{"compound": "ordered Zn0.5Cd0.5S0.25Se0.25Te0.5", "space_group": "No. 38", "method": "Stillinger-Weber (force field)", "volume [Å³ per atom]": 27}
{"compound": "Ba2AuIn4Ge3", "space_group": "C222", "system": "Bi substituting for Ge (4-fold site), 1 in 9", "method": "r2SCAN+SOC", "DOS near E_F (about ±0.4 eV) [states/eV per atom]": 0.362}
{"compound": "Co2Fe3", "space_group": "No. 139", "system": "(001) surface, 7.0 Å slab", "method": "PBEsol", "magnetic moment [Bohr magnetons per atom]": 2.5}
{"compound": "InNb3", "space_group": "No. 123", "system": "(110) surface, 4.8 Å slab", "method": "HSE12s", "DOS near E_F (about ±0.2 eV) [states/eV per atom]": 1.046}
{"compound": "Co2CaP2", "space_group": "No. 129", "system": "(100) surface, 15.4 Å slab", "method": "HISS", "DOS near E_F (about ±0.2 eV) [states/eV per atom]": 0.247}
{"compound": "WNb2HfC4", "space_group": "No. 8", "method": "PBEsol", "heat of formation [eV per atom]": -0.6}
{"compound": "CaSnO3", "space_group": "R-3", "system": "(11-20) surface, 5.5 Å film", "method": "PBEsol", "ionisation energy [eV]": 6.1, "experimental value": "CaSnO3 (Pnma): ionisation energy 8.207 eV (film, 17 nm, in situ UPS)"}
{"compound": "NbTi3Si2", "space_group": "No. 42", "method": "vdW-DF-cx", "remark": "doubtful: it includes the strain energy of another functional's geometry", "heat of formation [eV per atom]": -0.7}
{"compound": "AlCu", "system": "(010) film, about 8 Å thick (on the ordered crystal's own axes), with In for the outermost Al", "method": "PBEsol", "E_vac − E_F [eV]": 4.3}
{"compound": "YNiAl5", "space_group": "P4/mmm", "system": "Hf substituting for Y, 16.7% Hf", "method": "MS-PBEl", "DOS near E_F (about ±0.4 eV) [states/eV per atom]": 0.330}
{"compound": "InScSr", "space_group": "No. 129", "method": "PBEsol", "remark": "without LO-TO splitting", "top zone-centre optical mode [cm⁻¹]": 190}
{"compound": "W3V4Ti2", "space_group": "No. 164", "system": "(10-10) surface, 11.3 Å slab", "method": "MACE-MPA-0 (machine-learned potential)", "surface energy [J m⁻²]": 2.7}
{"compound": "Ba7F12Cl2", "space_group": "No. 174", "system": "tellurium-on-chlorine substitution (18-fold site), 1 out of 4", "method": "r2SCAN", "remark": "doubtful", "largest local spin magnetic moment μ_spin [Bohr magnetons]": 0.745}
{"compound": "Ir2RhTe6", "space_group": "No. 12", "method": "r2SCAN+SOC", "remark": "doubtful: it includes the strain energy of another functional's geometry", "heat of formation [eV per atom]": -0.4}
{"compound": "Hf4GeC2S", "space_group": "P-6m2", "method": "HSEsol", "DOS near E_F (about ±0.4 eV) [states/eV per atom]": 0.250}
{"compound": "SnRu2U2", "space_group": "No. 127", "method": "r2SCAN+SOC", "DOS near E_F (about ±0.4 eV) [states/eV per atom]": 1.669}
{"compound": "ordered GaSe0.5S0.5", "space_group": "No. 164", "system": "2D sheet, 3-layer stack", "method": "HSE06@PBE", "remark": "doubtful", "conduction band minimum below the vacuum level [eV]": 3.4}
{"compound": "MgPb3Te3Se", "space_group": "P1", "method": "PBEsol", "mass density [g cm⁻³]": 7.623, "mean nearest-neighbor separation [Å]": 2.993, "mean interatomic distance between tellurium and its 6 nearest neighbouring atoms [Å]": 3.155}
{"compound": "AuTi4C2Sb", "space_group": "No. 187", "system": "(11-20) surface, 6.2 Å slab", "method": "r2SCAN", "surface energy [J m⁻²]": 1.9}
{"compound": "Sn2Zn3CuPt", "space_group": "No. 194", "method": "HISS", "DOS near E_F (about ±0.4 eV) [states/eV per atom]": 0.202}
{"compound": "orthorhombic iron disilicide", "system": "lithium-on-silicon substitution (site 1 of 2), 1 out of 16", "method": "BEEF-vdW", "remark": "doubtful: the moment doesn't fit the electron count, so bands are partly filled on this k-mesh", "net magnetic moment of the simulation cell (spin only) [Bohr magnetons]": 1.477, "largest local spin magnetic moment μ_spin [Bohr magnetons]": 0.920}
{"compound": "ordered AgTaSe2.5S0.5", "space_group": "No. 8", "method": "r2SCAN", "mean interatomic distance between sulfur and its 4 nearest neighbouring atoms [Å]": 2.673, "mean interatomic distance between selenium and its 4 nearest neighbouring atoms [Å]": 2.698}
{"compound": "GaMnGe", "space_group": "No. 129", "system": "lead-on-germanium substitution, 1 out of 8", "method": "PBEsol+DMFT", "maximum dynamically screened moment of a d shell in the paramagnetic state [Bohr magnetons]": 2.078, "max. d-shell μ_inst [Bohr magnetons]": 2.669}
{"compound": "BSi2P", "space_group": "No. 122", "system": "gallium-on-boron substitution, 1 out of 10", "method": "HSE06", "substitution energy [eV]": 1.4}